Al2GaTe2S2 in Pm | PBE | formation energy: -0.5 eV per atom
Al3P2As in Imm2, (100) surface, 5.9 Å film | PBE+D3(BJ) | ionization potential (IP): 5.6 eV
indium monotelluride in P63/mmc | r²SCAN+D3(BJ) | theoretical minimum direct energy gap: 0.805 eV [observed: InTe (P63/mmc): band gap 1.8 eV (film, 2 layers, scanning tunnelling spectroscopy)]
CdHgSTe (11-20) surface in R3m, 4.4 Å slab | r2SCAN | electron affinity (EA): 3.8 eV
Cd6Se5Te in P3m1, neutral Te on the Se site (Te_Se) (site 5 of 5), 36-site supercell, all Δμ = 0 relative to the elemental phases | PBEsol+D3 (remark: doubtful: it includes the strain energy of another functional's geometry) | formation energy E_f: 0.4 eV
Sb3N5 (001) surface in Cmcm, 5.2 Å slab | PBEsol | surface energy σ: 1.9 J m⁻²
Zn2SSe (11-20) surface in P3m1, 9.9 Å slab | PBE | theoretical minimum direct energy gap: 2.092 eV
Au3Al2GaTe6 in Cm | PBEsol | V/N: 30 Å³/atom
Re2RuPtSi2 (100) surface in Pmn21, 7.9 Å slab | PBEsol | theoretical band gap E_g: 0.0 eV
zinc-blende GaBi in F-43m | RPBE | electronic DOS in a window of about ±0.2 eV centered on the Fermi energy: 0.093 states/eV per atom
CuTaS3 (001) surface in Pnma, 11.7 Å slab | PBEsol | theoretical minimum direct energy gap: 0.344 eV [observed: CuTaS3 (Pnma): optical gap 1.0 eV (roughly, at an unstated temperature, by diffuse reflectance, on a powder)]
Al3InN4 in P-43m, neutral Al on the In site (Al_In), 32-site supercell, all Δμ = 0 relative to the elemental phases | PBE | formation energy E_f: -3.3 eV